compound & symmetry & method & result & measured \\
\hline
B6Fe4O13 & P1 & r2SCAN+U & net spin moment 0.00 μ_B/atom & - \\
Ca2CoFeO6 & P21/c & r2SCAN+U & average volume per atom 10.6 Å³/atom & - \\
Fe2SbSn3 & Fmm2 & PBE & ΔE_f 0.05 eV atom⁻¹ & - \\
CoCrLa2O6 & P21/c & r2SCAN+U & average volume per atom 11.5 Å³/atom & - \\
Co3ReZr2 & P63/mmc & r²SCAN & average volume per atom 14.8 Å³/atom & - \\
KFe3CrO7 & P3 & r²SCAN & ΔE_f -1.84 eV atom⁻¹ & - \\
CrI4K & R-3 & PBE & largest atomic magnetic moment 3.10 μB; saturation magnetisation μ_0M_s 0.15 T; modulus of the electron spin polarization P(E_F) 99 %; FM stabilisation energy against the most favourable competing order 27 meV per magnetic atom & - \\
TiP2 & Pnma & a learned potential, at 300 K with vibrations, on a structure that the potential relaxed and DFT didn't & vibrationally corrected equilibrium volume at 300 K (machine learning interatomic potential) 14.21 Å³/atom & - \\
chalcopyrite AlCuSe2 & - & DD-r2SCANH with spin-orbit coupling & offset of the lowest direct gap above the band gap computed with DD-r²SCANH 0.00 eV & - \\
FeLaSi & P4/nmm & r²SCAN & net spin moment 0.00 μ_B/atom & - \\
B4Ge2Hg2O11 & C2 & PBE & net spin moment 0.00 μ_B/atom & - \\
Ag2F6Ni & P21/c & r²SCAN & ΔE_f -1.61 eV atom⁻¹ & - \\
CoO & Pm-3n & r2SCAN+U & average volume per atom 14.6 Å³/atom & CoO (Fm-3m): volume = 9.68 Å³/atom (diffraction) \\
Fr5Cu4O9 & Immm & r²SCAN & net spin moment 0.00 μ_B/atom & - \\
C6H3N2Cl & P1 & r2SCAN+D4 & calculated E_gap 3.28 eV & - \\
Cs2F6Pt & Fm-3m & HSE06 & net spin moment 0.00 μ_B/atom & - \\
ClO4TaTh & P21/m & HSE06 & calculated E_gap 5.43 eV & - \\
MnSb2 & I4/mcm & r²SCAN & net spin moment 0.00 μ_B/atom & - \\
Br3CrNa4Se & P4/nmm & r²SCAN & calculated density 3.49 g/cm^3; decomposition energy ΔE_d (compound minus competing phases) 70 meV per atom; cohesive energy (E_coh) 3.03 eV atom⁻¹ & - \\
BaCdAsF & P4/nmm & r²SCAN & calculated density 6.08 g/cm^3; decomposition energy ΔE_d (compound minus competing phases) -20 meV per atom; cohesive energy (E_coh) 3.81 eV atom⁻¹ & - \\
P2TiW & P63/mmc & r²SCAN & shear modulus of elasticity 120.4 GPa; elastic modulus (E) 298 GPa & - \\
Sr3Co2O4Cl2 & I4/mmm & r2SCAN+U & largest atomic magnetic moment 2.47 μB; saturation magnetisation μ_0M_s 0.00 T; FM stabilisation energy against the most favourable competing order -103 meV per magnetic atom & - \\
ClNaO4 & F-43m & PBE & calculated E_gap 4.47 eV & - \\
AgKSe & I41/amd & PBE & average volume per atom 41.1 Å³/atom & AgKSe (P4/nmm): volume = 25.84 Å³/atom (diffraction) \\
F7GeMnNa & Pnn2 & r²SCAN & largest atomic magnetic moment 4.20 μB; saturation magnetisation μ_0M_s 0.00 T; FM stabilisation energy against the most favourable competing order -17 meV per magnetic atom & - \\
InLuRh2 & Fm-3m & r²SCAN & ΔE_f -0.87 eV atom⁻¹ & - \\
Ba2Rb2Te3 & I213 & an optimally tuned hybrid (PBE-based, with a spin-orbit correction) & calculated difference between the minimum direct gap and the fundamental gap with the optimally tuned hybrid functional 0.00 eV & - \\
InLiP2Se6 & P-31c & HSEsol & calculated smallest direct gap 2.26 eV; calculated density 4.53 g/cm^3; decomposition energy ΔE_d (compound minus competing phases) -36 meV per atom & - \\
AsMnRu & Pnma & r²SCAN & average volume per atom 15.0 Å³/atom & AsMnRu (P-62m): volume = 14.76 Å³/atom (diffraction) \\
Au2S2Te & P2/c & r2SCAN+rVV10 & ΔE_f 0.01 eV atom⁻¹ & - \\
CoF6Tl & I4/m & r2SCAN+U & average volume per atom 15.7 Å³/atom & - \\
Ba2AcBiO6 & I4/m & HSE06 & calculated smallest direct gap 3.91 eV & - \\